Benchmark for CeS (Fm-3m)

Volume
- calculated, MACE-MPA-0 (a learned potential that was trained on PBE), at its own relaxed structure and not DFT's: 23.12 Å³/atom
- calculated, TPSS: 22.7 Å³/atom
- calculated, B3LYP: 25.43 Å³/atom
- calculated, DFT (PBE): 23 Å³/atom
- calculated, DFT (r2SCAN): 24.39 Å³/atom
- calculated, PET-OMat (a learned potential that was trained on PBE), at its own relaxed structure and not DFT's: 23.09 Å³/atom
- calculated, LAK: 25.65 Å³/atom
- calculated, PET-OMat-S (machine-learned potential): 23.08 Å³/atom
- calculated, DFT (LDA): 21.56 Å³/atom
- calculated, AM05: 21.98 Å³/atom
- calculated, DFT (PBEsol): 21.92 Å³/atom
- calculated, hybrid DFT (HSE06): 21.81 Å³/atom
- calculated, revPBE+D3: 21.82 Å³/atom
- calculated, vdW-DF2: 26.55 Å³/atom
- measured: 24.11 Å³/atom (diffraction)

Cohesive energy
- calculated, r²SCAN+rVV10: 6.06 eV/atom
- calculated, DFT (PBE): 5.77 eV/atom
- calculated, DFT (r2SCAN): 5.81 eV/atom
- measured: 288.83 kcal/mol, or 6.2624 eV per atom

Plasma energy
- calculated, DFT (r2SCAN): 3.75 eV
- measured: 4.83 eV (single crystal, unscreened, from low-energy Drude fit, reflectivity)

Density
- calculated, DFT (PBEsol): 6.52 g/cm³
- calculated, DFT (r2SCAN): 5.84 g/cm³
- calculated, DFT (PBE): 6.216 g/cm³
- measured: 5.9 g/cm³ (cubic, 293 K)
- measured: 5.88 g/cm³ (cubic, 298 K)

Band gap
- calculated, DFT (LDA): 0.00 eV
- calculated, TPSS: 0.00 eV
- calculated, MS2: 0.00 eV
- calculated, WC: 0.00 eV
- calculated, DFT (PBE): 0.00 eV
- calculated, DFT (r2SCAN): 0.00 eV
- calculated, hybrid DFT (HSE06): 0.00 eV
- calculated, DFT (PBEsol): 0.00 eV
- calculated, revPBE: 0.00 eV
- calculated, r²SCAN+SOC: 0.00 eV
- calculated, PBE+D3: 0.00 eV
- calculated, r²SCAN+D4: 0.00 eV
- measured: 0 eV (cubic, metallic, no gap)

Lattice constant a
- calculated, DFT (PBEsol): 5.598 Å
- calculated, DFT (PBE): 5.687 Å
- calculated, DFT (LDA): 5.567 Å
- calculated, r²SCAN0: 5.805 Å
- calculated, B3LYP: 5.881 Å
- calculated, DFT (r2SCAN): 5.8 Å
- calculated, MS2: 5.769 Å
- calculated, PBE+D3: 5.618 Å
- calculated, rVV10: 5.769 Å
- calculated, r²SCAN+D3: 5.775 Å
- calculated, r²SCAN+rVV10: 5.78 Å
- calculated, LAK: 5.899 Å
- calculated, revPBE+D3: 5.589 Å
- calculated, optB86b-vdW: 5.655 Å
- measured: 5.78 Å (NaCl type)
- measured: 5.778 Å
- measured: 5.79 Å (cubic)
- measured: 5.779 Å (NaCl type, 298 K)

Bulk modulus
- calculated, rev-vdW-DF2: 83.7 GPa
- calculated, MS2: 78 GPa
- calculated, rVV10: 72.6 GPa
- calculated, WC: 97.31 GPa
- calculated, optB88-vdW: 78.2 GPa
- calculated, DFT (LDA): 105 GPa
- calculated, hybrid DFT (HSE06): 99.18 GPa
- calculated, DFT (PBE): 85.85 GPa
- calculated, optB86b-vdW: 93.7 GPa
- calculated, DFT (PBEsol): 100.2 GPa
- calculated, r²SCAN+D3: 77.4 GPa
- calculated, AM05: 96.8 GPa
- calculated, vdW-DF2: 61.3 GPa
- calculated, DFT (r2SCAN): 75.2 GPa
- measured: 82 GPa (powder, isothermal, static compression)

Formation energy
- calculated, MACE-MPA-0 (a learned potential that was trained on PBE), at its own relaxed structure and not DFT's: -2.031 eV/atom
- calculated, DFT (r2SCAN): -2.349 eV/atom
- calculated, r²SCAN+D4: -2.371 eV/atom
- calculated, DFT (PBEsol): -2.085 eV/atom
- calculated, B3LYP: -2.347 eV/atom
- calculated, PBE+D3: -2.11 eV/atom
- calculated, revTPSS: -2.09 eV/atom
- calculated, r²SCAN0: -2.537 eV/atom
- calculated, LAK: -2.355 eV/atom
- calculated, optB88-vdW: -2.168 eV/atom
- calculated, DFT (LDA): -2.115 eV/atom
- calculated, vdW-DF2: -2.22 eV/atom
- calculated, DFT (PBE): -2.056 eV/atom
- calculated, RPA, on the r²SCAN structure: -1.97 eV/atom
- measured: -459.4 kJ/mol, or -2.381 eV/atom (formation enthalpy, 298 K)
- measured: -456.47 kJ/mol, or -2.3655 eV/atom (formation enthalpy, 298 K)
- measured: -456.5 kJ/mol, or -2.366 eV/atom (formation enthalpy, cubic, 298 K)
- measured: -110.6 kcal/mol, or -2.398 eV/atom (formation enthalpy, 298 K, recalculated from published reaction heats)